First-principles data

PBE gives NiAs-type TiAs [P63/mmc] (remark: doubtful: it includes the strain energy of another functional's geometry) a formation energy from the elements of -0.9 eV per atom. PBEsol predicts that ScInAl2N4 [P4mm] (on the lattice of ScGaAl2N4) has an average nearest-neighbor distance ⟨d$_{NN}$⟩ of 1.976 Å and an average nearest-neighbor distance at the 6-coordinate In site of 2.163 Å. In experiments on Rb2Te (Fm-3m), a = 8.49 Å (powder). In experiments on Rb2Te (phase not stated), the density is 3.62 g/cm³ (pycnometric). PBEsol predicts that antifluorite rubidium telluride has a volumetric mass density of 3.309 g/cm3, an average nearest-neighbor distance ⟨d$_{NN}$⟩ of 3.651 Å, a lattice parameter along the a axis of 8.431 Å and an average nearest-neighbor distance at the 4-coordinate Rb site of 3.651 Å. In the lab, ZnSe (F-43m) at ambient pressure shows a hole mass of 0.6 m_e (density-of-states). mBJ gives zinc-blende ZnSe [F-43m] (at 1 GPa) a hole effective mass (harmonic mean over directions) of 0.396 m_e.